First-principles data

* orthorhombic Ge<sub>3</sub>Si<sub>5</sub> (Amm2, orthorhombic): PBEsol computed E<sub>g</sub> 0.2 eV
* rutile WO2 (P42/mnm), (100) surface, 7.5 Å film: revPBE computed E<sub>g</sub> 0.0 eV
* cubic PdRbCsBr<sub>6</sub> (F-43m, cubic): r²SCAN computed E<sub>g</sub> 0.8 eV
* orthorhombic SnO (Pmn2<sub>1</sub>, orthorhombic), two-dimensional crystal, 3-layer: HSE06@PBE computed E<sub>g</sub> 2.5 eV [experiment: SnO (P4/nmm): optical gap = 4.2 eV (nanostructure, 1 layer, electron energy-loss onset)]